DFT results

ordered GeSe$_{0.5}$S$_{0.5}$ (P2$_1$/m) by r²SCAN+D4 → V/N 22.6 Å^3/atom
Cu$_3$Zn$_2$S$_5$ (R3m) by r2SCAN → V/N 18.1 Å^3/atom
Al$_2$SnO$_5$ (Cmcm) by r2SCAN → V/N 10.9 Å^3/atom
ordered In$_{0.875}$Al$_{0.125}$P (F$\bar{4}$3m) by r²SCAN+rVV10 → V/N 24.8 Å^3/atom
Y$_2$CuSi$_3$ (P$\bar{6}$m2) by r2SCAN → V/N 18.7 Å^3/atom
PdSeS (P212121) by vdW-DF3-opt2 → V/N 20.2 Å^3/atom
Hg2Mo2As3PSe4 (Pm) by r²SCAN+rVV10 → V/N 22.8 Å^3/atom
KNa$_4$LiAlAs$_3$ (P$\bar{1}$) by r2SCAN → V/N 23.5 Å^3/atom
Ga3AsS3 (R3m) by r²SCANh → V/N 21.5 Å^3/atom
D022 TaNi$_3$ (I4/mmm) by r2SCAN → V/N 12.0 Å^3/atom [observed: volume 12.26 Å³/atom (diffraction)]
CaCu2 (P63/mmc) by r2SCAN → V/N 17.1 Å^3/atom
Hf$_4$C$_3$S (P6$_3$/mmc) by r2SCAN → V/N 13.7 Å^3/atom
CaSi$_2$Se$_2$ (P$\bar{3}$m1) by r²SCAN+rVV10 → V/N 24.4 Å^3/atom
LiBSe2 (P-4m2) by r²SCAN+rVV10 → V/N 17.5 Å^3/atom
ordered Zn$_2$Ga$_{0.5}$Al$_{0.5}$ (P$\bar{3}$m1) by r2SCAN → V/N 15.1 Å^3/atom
ordered Sn$_{0.5}$Ge$_{0.5}$Se (R3m) by r2SCAN → V/N 27.6 Å^3/atom
Nb2NiTe6 (C2/m) by r²SCAN+rVV10 → V/N 26.1 Å^3/atom
LiTi$_6$C$_5$O$_2$ (R3m) by r2SCAN → V/N 10.1 Å^3/atom
Ga3Mo4Se10S (P321) by r²SCAN+rVV10 → V/N 22.2 Å^3/atom
KBaAs (F$\bar{4}$3m) by r²SCAN+rVV10 → V/N 38.9 Å^3/atom
SrHfV$_2$O$_8$ (P$\bar{1}$) by r2SCAN → V/N 12.1 Å^3/atom
Ga3AlSb2As2 (P-4m2) by r²SCAN+rVV10 → V/N 25.4 Å^3/atom
PbPt$_2$Al$_4$O$_{11}$ (P6$_3$mc) by r2SCAN → V/N 10.3 Å^3/atom
L10 PtHg by PBEsol → V/N 17.2 Å^3/atom [observed: volume 16.88 Å³/atom (diffraction)]
Ag3CuZnBeSi2Se7S (P1) by r²SCANh → V/N 22.0 Å^3/atom
Rb$_2$CaSn (P6$_3$/mmc) by HSE06+D3 → V/N 41.9 Å^3/atom
LiTaN$_2$ (I$\bar{4}$2d) by r2SCAN → V/N 13.1 Å^3/atom
ordered ZnGa$_{0.5}$Al$_{0.5}$ (R$\bar{3}$m) by r²SCAN+rVV10 → V/N 15.4 Å^3/atom
Ir$_2$TiAl (I4/mmm) by r2SCAN → V/N 14.3 Å^3/atom
Zr$_5$TiN$_6$ (P$\bar{3}$m1) by r2SCAN → V/N 11.6 Å^3/atom
KNaCu$_6$S$_4$ (R$\bar{3}$m) by r2SCAN → V/N 22.4 Å^3/atom
MoO$_3$ (molybdic oxide) (R3c) by r²SCAN+rVV10 → V/N 12.8 Å^3/atom [observed: MoO3 (Pnma): volume 12.69 Å³/atom (diffraction)]